Simulation summary

compound & space group & case & method & remark & computed minimum direct band gap [eV] & lab value \\
\hline
Si₃H & - & freestanding sheet, Br substitution at the outermost H sites & hybrid DFT (HSE06) & - & 2.333 & - \\
Mg₃HgS₂Se₂ & P3m1, #156 & (11-20) face, 10.4 Å thin film & DFT (PBEsol) & - & 1.763 & - \\
AlIn₂PAs₂ & Imm2, #44 & - & HSE06@PBE & - & 1.256 & - \\
SiSn & F-43m & (110) surface, 10.7 Å film, hydrogen-capped & HSE06@PBE & - & 1.687 & - \\
AuPS₄ & I-4, #82 & (100) face, 9.8 Å thin film & HSEsol & - & 1.661 & - \\
W4S3O5 & Cm & sheet, 2 layers & HSEsol & - & 1.927 & - \\
chalcopyrite zinc silicon diphosphide & - & (110) face, 9.6 Å thin film & HSE06@PBE & - & 1.799 & bulk ZnSiP2 (I-42d): smallest direct gap = 3.03 eV (80 K, thermoreflection) \\
MgO & - & (110) film, about 7 Å thick & HSE06@PBE & - & 3.506 & - \\
HfS3 & P21/m & sheet, 3 layers & PBE0@PBE & - & 2.727 & HfS3 (monoclinic ZrSe3-type, P21/m): smallest direct gap = 2.3 eV (nanostructure, UV-vis-NIR absorption) \\
BiSbSeTe₂ & C2/m, #12 & freestanding sheet, 2-layer & hybrid DFT (HSE06) & - & 0.845 & - \\
Al₂PAs & R3m, #160 & (11-20) face, 11.9 Å thin film & DFT (PBE) & - & 1.518 & - \\
tungsten(IV) oxide & R3m, #160 & freestanding sheet, 4-layer & DFT (r2SCAN) & - & 1.714 & - \\
hafnium(IV) silicate & Cmmm, #65 & (010) face, 9.8 Å thin film & HSE06@PBE & - & 3.090 & - \\
BiSbSe₂Te & R-3m, #166 & freestanding sheet, 2-layer & hybrid DFT (HSE06) & - & 1.078 & bulk BiSbSe2Te (tetradymite solid solution, R-3m): band gap = 0.3 eV (77 K, scanning tunneling spectroscopy) \\
SnSSe & Pm, #6 & - & HSE06@PBE & - & 1.484 & - \\
Ge₂Si & C2/m, #12 & (100) face, 12.0 Å film with H-terminated surfaces & HSE06@PBE & - & 1.579 & - \\
phenacite-type trigermanium tetranitride & - & (0001) face, 4.6 Å thin film & HSE06@PBE & - & 1.607 & - \\
Lu₄S₅O & C2, #5 & - & HSE06+D3(BJ) & - & 3.602 & - \\
AlGaAsSb & P3m1, #156 & (11-20) face, 6.3 Å thin film & hybrid DFT (HSE06) & - & 1.494 & - \\
Al₂InAs₃ & I-4m2, #119 & (100) face, 4.1 Å thin film & DFT-LDA & - & 1.720 & - \\
InRbBr₄ & P2₁/c, #14 & (010) face, 10.8 Å thin film & HSE06@PBE & - & 3.741 & - \\
bct C & I4/mmm & (101) surface, 6.5 Å film, hydrogen-capped & hybrid DFT (HSE06) & - & 4.096 & bulk C (diamond, Fd-3m): smallest direct gap = 7.3 eV (298 K) \\
Ga2AlAsSb2 & Imm2 & (010) surface, 8.5 Å film & LAK & - & 1.187 & - \\
wurtzite gallium monoarsenide & - & - & DFT (PBE) & - & 0.466 & GaAs (F-43m): band gap = 1.4 eV (300 K) \\
NbTaSc₂O₈ & Cmmm, #65 & - & DFT (PBEsol) & - & 2.115 & - \\
plumbous oxide & Pmn2₁, #31 & - & DFT-LDA & - & 1.760 & PbO (P4/nmm): smallest direct gap = 2.84 eV (300 K, optical absorption) \\
sphalerite (zinc monosulfide) & - & (110) face, 3.8 Å thin film & hybrid DFT (HSE06) & - & 3.988 & bulk ZnS (zinc-blende, F-43m): band gap = 3.67 eV (298 K, direct, optical absorption) \\
wurtzite AlP & P63mc & - & vdW-DF-cx & - & 2.329 & AlP (zincblende, F-43m): smallest direct gap = 3.62 eV (298 K) \\
lithium aluminium oxide & P4₁2₁2, #92 & - & GLLB-SC & - & 8.329 & - \\
WMoSe4 & C2/m & sheet, 2 layers & DFT-LDA & - & 1.285 & bulk WMoSe4 (alloy, P63/mmc): smallest direct gap = 1.56 eV (optical absorption at room temperature) \\
RbCsF₂ & R-3m, #166 & (11-20) face, 6.3 Å thin film & HSE06@PBE & - & 5.809 & - \\
Cs₄PBr & R-3m, #166 & - & DFT (r2SCAN) & doubtful: the gap is so narrow that the bands may be crossed or inverted & 0.418 & - \\